Simulation summary

When hcp silver (space group P6₃/mmc) is calculated with r2SCAN, the volume is 17.3 Å³ per atom. In the lab, it shows a volume of 17.81 Å³/atom (diffraction).

We ran r²SCAN+SOC on BaMgAuZn (space group R3m) and found that its volume is 27.3 Å³ per atom.

We ran PBEsol on Pd3CuGa2 (space group Ibam) and found that its volume is 14.3 Å³ per atom.

We ran r2SCAN on MgHg₄O₅ (space group I4/m) and found that its volume is 13.8 Å³ per atom.